Compound & Symmetry & System & measured & Theory & Remark & Result \\
\hline
Sr2NbZrO6 & P4/mmm & - & - & MACE-MPA-0 (machine-learned potential) & - & bulk modulus 159 GPa \\
NaCl-type SrTe & - & - & - & PBEsol & - & Poisson's ratio (Hill average) 0.247; longitudinal speed of sound in a polycrystal 3.630 km/s; transverse speed of sound in a polycrystal 2.105 km/s; elastic Debye temperature 210.8 K \\
monoclinic In₅GaSb₆ & C2/m, no. 12 & sheared by +2.4% between the [010] and [001] axes & - & r²SCAN & doubtful & density of states within about 0.4 eV of the Fermi level 0.512 states/eV per atom \\
monoclinic ordered ZnS₀.₂₅Se₀.₇₅ & Cm, no. 8 & Cm-ordered, unlike-pair fraction 46% & - & MACE-MPA-0+D3(BJ) (machine-learned potential) & - & energy of formation -0.73 eV/atom \\
monoclinic Mo₁₂Pt₂AgAl & P2/m, no. 10 & (010) in-plane biaxial strain of -1% & - & LDA & - & density of states within about 0.4 eV of the Fermi level 0.823 states/eV per atom \\
HfRuB & P-62m & - & - & optB88-vdW & - & density of states within about 0.2 eV of the Fermi level 0.262 states/eV per atom \\
trigonal Cd₃BeS₂Se₂ & P3m1, no. 156 & - & - & HSE06 & - & calculated band gap 1.98 eV \\
monoclinic ordered HfS₁.₂₅Te₀.₇₅ & Pm, no. 6 & uniaxially strained by +1.5% along [010] & - & PBE+D3(BJ) & - & longest distance from Hf to its first shell of neighbours 2.881 Å; mean transverse strain -0.274 % \\
trigonal TiMo₃Se₄Te₄ & P3m1, no. 156 & (0001) in-plane biaxial strain of +1% & - & PBE+rVV10L & - & calculated band gap 0.00 eV \\
Sn₄N₄Cl₃Br & - & two-dimensional (2D) nanosheet, cell parameters taken from Ti₄N₄Cl₃Br & - & PBEsol & - & mean distance to the nearest neighbour 2.207 Å; height between the outermost atoms 6.058 Å; mean distance from the Sn site to its 4 nearest neighbours 2.113 Å \\
monoclinic Al₆S₇ & P2₁/m, no. 11 & - & - & PBE & - & mean distance from the S site to its first shell of neighbours 2.432 Å \\
monoclinic TaNbSe₅ & P2/m, no. 10 & - & - & LDA & - & density of states within about 0.4 eV of the Fermi level 0.613 states/eV per atom \\
orthorhombic ordered W₀.₂₅Mo₀.₇₅S₂ & Imm2, no. 44 & uniaxially strained by -0.75% along [100] & - & PBE+D3(BJ) & doubtful & mean electron mass 0.57 m_e \\
4H-SiC & - & (0001) in-plane biaxial strain of +1.2% & - & Tersoff (force field) & - & energy relative to the unstrained cell 5.381 meV/atom; mean in-plane stress, positive in tension 6.960 GPa \\
orthorhombic CaAgO₂ & Cmme, no. 67 & - & - & PBE+D4 & - & density of states within about 0.4 eV of the Fermi level 0.240 states/eV per atom \\
orthorhombic-I HfO₂ & Pbca, no. 61 & - & volume 11.04 Å³/atom (diffraction) & PBEsol & - & volume 11.3 Å³/atom \\
Cd4SSeTe2 & P3m1 & -1% uniaxial strain along [0001] & - & HSE06 & - & calculated smallest direct gap 0.783 eV \\
rhombohedral ordered Ga₁.₅Al₀.₅O₃ & R3, no. 146 & (0001) in-plane biaxial strain of +1% & - & PBE & - & volume 9.9 Å³/atom \\
tetragonal Li₂SrSnS₄ & I-42m, no. 121 & - & - & PBE & - & hole mass (harmonic mean over directions) 0.897 m_e \\
InGaNSb & P3m1 & - & - & LDA & - & density of states within about 0.2 eV of the Fermi level 0.250 states/eV per atom \\
rhombohedral Y₃Pd₄ & R-3, no. 148 & at p = 4 GPa & - & r²SCAN & - & volume 19.9 Å³/atom \\
hexagonal ordered MnS₀.₅Te₀.₅ & P-6m2, no. 187 & sheared by +3.6% between the [11-20] and [0001] axes & - & PBE+D2 & - & net moment 0.00 μB/atom \\
NaO & Immm & - & NaO (P-62m): volume 12.48 Å³/atom (diffraction) & SevenNet-l3i5 (machine-learned potential) & - & volume 13.8 Å³/atom \\
CdI2-type MgI₂ & - & sheared by +1.12% between the [1-100] and [11-20] axes & - & PBE+D3(BJ) & - & lowest optical phonon at the zone centre (negative if imaginary) 66.23 cm⁻¹; mean electronic relative permittivity 4.366; long-wavelength refractive index (mean over directions) 2.089 \\